Simulation summary

CdMnSe2 (Pm), under biaxial strain of +2% in the (100) plane
functional: r2SCAN meta-GGA
longest Cd–neighbour distance in the first coordination sphere: 2.683 Å
relative change in the (100) interplanar spacing: -1.828 %

TiTaTe4 (P-3m1), -4.5% uniaxial strain along [11-20]
functional: DFT-LDA
cell volume per atom: 25 Å³/atom

Pt5Ga3 (Cmmm), at 15 GPa
functional: DFT (PBE)
electronic density of states near the Fermi level (within about 0.2 eV): 0.329 states/eV per atom

Ruddlesden-Popper Sr2TiO4 (I4/mmm), at 8 GPa
functional: HSE06 hybrid DFT
theoretical bandgap: 3.5 eV
measured: Sr2TiO4 (I4/mmm) at ambient pressure: band gap = 3.5 eV (powder, UV-Vis against BaSO4)

Ag3Cu3Sn2 (Pmm2), under biaxial strain of +1% in the (001) plane
functional: r2SCAN meta-GGA
cell volume per atom: 17 Å³/atom

zirconium titanate (Cmmm), under biaxial strain of +1% in the (001) plane
functional: DFT (PBEsol)
harmonic average of the effective mass of holes over crystal directions: 2.200 m0

AgCuSn2 (P-6m2)
functional: DFT (PBE)
E_f: 0.0 eV per atom

AlSb (F-43m), +3% biaxial strain in the (111) plane
functional: PBE0
theoretical bandgap: 1.9 eV
measured: unstrained AlSb (sphalerite, F-43m): band gap = 1.6 eV (298 K)

FeI3O9 (P63)
functional: DFT-LDA
remark: not the ground state; doubtful: it relaxed to a cell whose proportions differ from the given one's by over 8%
E_f: -0.5 eV per atom

WMoN2 (Pmm2)
functional: r2SCAN meta-GGA
longest N–neighbour distance in the first coordination sphere: 2.234 Å

β-iron monoboride, under biaxial strain of -1% in the (001) plane
functional: revPBE
theoretical bandgap: 0.0 eV
measured: unstrained FeB (Pnma): band gap = 0 eV (a metal, no gap)

WMo2S4Se2 (P3m1), +1.5% [1-100] uniaxial strain
functional: rev-vdW-DF2
a-axis lattice constant: 3.249 Å
c lattice constant: 18.73 Å
density: 6.480 g cm⁻³
mean distance to the closest neighbouring atom: 2.443 Å
shortest W–neighbor distance in the first coordination shell: 2.418 Å
longest W–neighbour distance in the first coordination sphere: 2.548 Å

EuPtAl9 (P63/mmc)
functional: PBE+U
maximum spin magnetic moment on a single atom: 6.740 Bohr magnetons

TaNb2C3 (I4/mmm)
functional: SevenNet-l3i5 (machine-learned potential)
lowest optical-branch frequency at the BZ center (negative for an imaginary mode): 111.3 1/cm

PdPtSi (P-62m)
functional: DFT (PBEsol)
electronic density of states near the Fermi level (within about 0.2 eV): 0.180 states/eV per atom

SiGe (Pmma), at 3 GPa
functional: HSE06 hybrid DFT
theoretical lowest direct bandgap: 1.112 eV